| formula | space group | system | functional | remark | formation energy [eV per atom] | expt. |
|---|---|---|---|---|---|---|
| Cu3FeSe4 | P-43m | - | DFT-PBEsol | - | -0.20 | - |
| gallium bismuth arsenide (Ga2BiAs) | P-4m2, #115 | - | PET-MAD-S 1.6 (machine-learned potential) | - | -0.18 | - |
| indium(I) sulfide | R-3m, #166 | - | BEEF-vdW | doubtful: it includes the strain energy of another functional's geometry | -0.32 | - |
| rubidium silver phosphide (Rb2AgP) | Cmcm, #63 | - | PBEsol+D3(BJ) | doubtful: it includes the strain energy of another functional's geometry | -0.30 | - |
| MnAlB | C2/m | - | hybrid DFT (HSE06) | - | 0.25 | - |
| ordered Zn0.5Cd0.5S0.5Se0.25Te0.25 | P-4, #81 | 2/2 SL | revTPSS | doubtful: it includes the strain energy of another functional's geometry | -0.53 | - |
| K2AlRhSeS3 | Cm, #8 | 1/1 SL | DFT-PBEsol | - | -1.00 | - |
| Pt-Co-Cu compound Pt2Co3Cu3 | R-3m, #166 | 1/1 SL | DFT-PBEsol | - | 0.02 | - |
| Sc2SeSF2 | Pmm2, #25 | 3/3 SL | hybrid DFT (HSE06) | - | -2.84 | - |
| GdErB3C2 | Amm2 | 1 + 1 superlattice | DFT (r2SCAN) | - | -0.66 | - |
| manganese cobalt germanide (MnCo2Ge) | Fm-3m, #225 | - | DFT (r2SCAN) | - | -0.29 | formation enthalpy = -126.4 kJ/mol (powder, 298 K, high-temperature direct synthesis calorimetry) |
| Lu3InC | Pm-3m | - | mBEEF | doubtful: it includes the strain energy of another functional's geometry | -0.64 | - |
| FePtMn2Co2Ni2 | Amm2, #38 | 1/1 SL | DFT-PBEsol | - | 0.03 | - |
| Cr-Fe-Ga compound Cr2FeGa | Immm, #71 | - | DFT (r2SCAN) | - | 0.24 | - |
| Sc-Ru-Co compound Sc2Ru3Co | R-3m, #166 | - | DFT (LDA) | doubtful: it includes the strain energy of another functional's geometry | -0.35 | - |
| ScGaGeTe | P2/m, #10 | 1/1 SL | DFT (r2SCAN) | - | -0.51 | - |